Within r²SCAN, Ca2HgSi (Fm-3m) is found to have a ρ of 5.15 g cm⁻³, an energy relative to the most stable decomposition products of 72 meV/atom and an E_coh of 2.86 eV/atom.

SrO2 (I4/mmm) was studied in r²SCAN (remark: without LO-TO splitting), where its highest optical phonon frequency at Γ equals 928 1/cm. Experimentally, it has a highest zone-centre phonon of 865 cm⁻¹ (powder, Raman).